First-principles data

DFT-HSE06 run on ScSb₂Se₂S₂Br (space group #12) finished: computed band gap = 1.90 eV
r2SCAN+rVV10 run on MnNbTe₄ (space group #10) finished: total magnetic moment per atom = 0.69 μB per atom
DFT-PBEsol run on CdK₄P₂ (space group #166) finished: density = 2.259 g/cc, ⟨dNN⟩ = 2.884 Å, unit cell dimension a = 5.608 Å, cell parameter along the c axis = 26.79 Å, mean distance d_avg of the 2 nearest atoms from the Cd site = 2.385 Å; vs expt.: a = 5.681 Å (single crystal, single-crystal X-ray diffraction)
WC run on Ni₂IrNb₃ (space group #123) finished: near-Fermi-level density of states (DOS, window half-width ≈ 0.4 eV) = 0.946 states/eV per atom